Computed values

compound; symmetry; system; method; remark; result; lab value
C18H16N4O2; #2; pressure: 4 GPa; HSE06+D3(BJ); -; computed band gap 2.30 eV; -
Zr4InBi; Cmmm; +3% biaxial strain in the (100) plane, other dimensions held; MACE-MPA-0 (machine-learned potential); -; "strain-induced change in total energy 25.17 meV atom⁻¹; direction-averaged in-plane stress σip (positive for tension) 5.405 GPa"; -
ordered Sn0.375Si0.625; #25; -; r2SCAN+rVV10; doubtful: it includes the strain energy of another functional's geometry; heat of formation 0.16 eV per atom; -
YGaO3; Imma; -; DFT (PBEsol); -; compression modulus 182 GPa; -
C54 TiGe2; Fddd; +3% uniaxial strain along [100], other dimensions held; r2SCAN meta-GGA; -; "mean NN distance 2.631 Å; shortest Ge–neighbor distance in the first coordination shell 2.631 Å; d_max from Ge to its first coordination shell 2.985 Å"; -
LaAgIn5; P4/mmm; -1.5% biaxial strain in the (001) plane; MS-B86bl; doubtful; DOS near EF (about ±0.2 eV) 0.422 states/eV per atom; -
ReFe; Pmma; -; DFT (PBEsol); -; "vt (polycrystal) 3.368 km s⁻¹; ΘD (elastic) 485.4 K"; -
C34H26; #2; pressure: 0.5 GPa; rVV10; without LO-TO splitting; top zone-centre optical mode 3127 cm⁻¹; -
VMn2Al5; #139; -; v2-sregTM; -; "DOS near EF (about ±0.2 eV) 0.390 states/eV per atom; electron spin polarization in an energy window around EF -36.41 %; maximum spin magnetic moment on a single atom 2.209 μ_B"; -
Co2Cu3; #166; -; DFT (PBEsol); -; mean atomic volume 10.9 Å3/atom; -
ordered Zr0.5Ti0.5O2; #47; ε_[010] = +1.2%, uniaxial; r2SCAN meta-GGA; -; computed minimum vertical band gap 2.281 eV; unstrained Zr0.5Ti0.5O2 (alloy, Pbcn): band gap = 3.65 eV (diffuse reflectance at room temperature)
Nb5S2; #139; -; DFT-LDA; doubtful: it includes the strain energy of another functional's geometry; heat of formation -0.71 eV per atom; -
YRu2NiGa4; #166; at the lattice parameters of YCo2NiGa4; SevenNet-l3i5 (machine-learned potential); -; "elastic stiffness constant C44 55.00 GPa; Poisson's ratio (Voigt–Reuss–Hill average) 0.360; polycrystalline longitudinal elastic wave velocity vl 4.918 km s⁻¹; vt (polycrystal) 2.301 km s⁻¹; ΘD (elastic) 312.2 K"; -
Hf5CrN6; #12; -; DFT (PBEsol); "not the ground state; doubtful"; "DOS near EF (about ±0.4 eV) 0.402 states/eV per atom; maximum spin magnetic moment on a single atom 2.002 μ_B"; -
TiGeO4; #12; C2/m ordering, 75% unlike pairs; r2SCAN meta-GGA; -; "E_onset (α = 10 μm⁻¹) 3.659 eV; reflectivity R(λ = 589 nm) 15.56 %; real refractive index (589 nm) 2.303; Im(ñ) at 589 nm 0.000; real refractive index (193 nm) 2.368; Im(ñ) at 193 nm 0.785"; -
LuCoGaO4; Cm; at 3 GPa; DFT (PBEsol); -; CBM effective mass 0.42 m0; -